{"formula": "cubic niobium-tin", "xc": "GGA-PBE", "isotropic shear modulus [GPa]": 30.1, "isotropic Young's modulus [GPa]": 85.2, "isotropic Poisson's ratio": 0.413, "elastic constant C11 [GPa]": 214, "elastic constant C12 [GPa]": 139, "elastic constant C13 [GPa]": 139, "experiment": "Young's modulus = 130 GPa (A15, polycrystal, 300 K, reacted layer, about 1-2 at.% Cu, slightly Sn-poor, vibrating reed), C11 = 253.8 GPa (single crystal, 300 K, 24.5 at.% Sn, ultrasonic), C12 = 112.4 GPa (single crystal, 300 K, 24.5 at.% Sn, ultrasonic)"}
{"formula": "hexagonal vanadium disilicide", "xc": "r²SCAN", "spin moment of V [μB]": 0.00}
{"formula": "1T-zirconium disulfide", "xc": "r²SCAN+D3", "volume [Å³/atom]": 23}
{"formula": "LiYF4 (YLF)", "sg": "I4_1/a", "xc": "GGA-PBEsol", "remark": "the highest polar mode's", "TO phonon at Γ [cm⁻¹]": 428}
{"formula": "CaCu5-type lanthanum pentanickel", "xc": "HSEsol", "isotropic shear modulus [GPa]": 57.5, "isotropic Young's modulus [GPa]": 152, "isotropic Poisson's ratio": 0.322, "elastic constant C11 [GPa]": 223, "elastic constant C12 [GPa]": 130, "elastic constant C13 [GPa]": 84.1, "experiment": "shear modulus = 55.5 GPa (single crystal), Young's modulus = 162.8 GPa (0 K, resonant ultrasound), Poisson's ratio = 0.31 (ultrasound), C11 = 190 GPa (hexagonal), C12 = 96.9 GPa (hexagonal), C13 = 84.8 GPa (hexagonal)"}
{"formula": "hcp yttrium", "sg": "P6_3/mmc", "xc": "vdW-DF2", "volume [Å³/atom]": 34, "experiment": "volume = 33.79 Å³/atom (diffraction)"}
{"formula": "Ba2TbNbO6", "sg": "I4/m", "xc": "HSE06+D3", "static dielectric constant": 37, "experiment": "Ba(Tb0.5Nb0.5)O3 (alloy, complex perovskite): static permittivity = 39 (at microwave frequency)"}
{"formula": "orthorhombic lanthanum rhodate", "case": "r²SCAN-relaxed geometry", "xc": "PBE0", "computed band gap [eV]": 2.9, "experiment": "band gap = 1.6 eV"}
{"formula": "Cs3As (cesium arsenide)", "sg": "P6_3cm", "xc": "HSE06", "lattice constant a [Å]": 10.945, "lattice constant c [Å]": 11.306, "experiment": "a = 10.783, c = 11.147 Å (293 K, diffraction)"}
{"formula": "FeAl2O4", "sg": "Fd-3m", "xc": "rev-vdW-DF2", "spin moment of Fe [μB]": 3.14}
{"formula": "Cu2MnIn", "sg": "Fm-3m", "xc": "vdW-DF-cx", "volume [Å³/atom]": 14, "experiment": "volume = 14.80 Å³/atom (diffraction)"}
{"formula": "bertrandite Be4Si2O7(OH)2", "xc": "revPBE", "volume [Å³/atom]": 10, "experiment": "volume = 8.94 Å³/atom (diffraction)"}
{"formula": "Ta2AlC MAX phase", "xc": "PBE+D3", "lattice constant a [Å]": 3.065, "lattice constant c [Å]": 13.833, "experiment": "a = 3.07, c = 13.8 Å (MAX phase)"}
{"formula": "L12 scandium trialuminide", "xc": "r²SCAN", "lattice constant a [Å]": 4.086, "experiment": "a = 4.106 Å (L12)"}
{"formula": "RbOs2O6 beta-pyrochlore", "xc": "GGA-PBEsol", "lattice constant a [Å]": 10.107, "experiment": "a = 10.114 Å (β-pyrochlore)"}
{"formula": "scheelite-type PbWO4", "sg": "I41/a", "xc": "BLYP", "lattice constant a [Å]": 5.607, "lattice constant c [Å]": 12.478, "experiment": "a = 5.45, c = 12.03 Å (H0_4)"}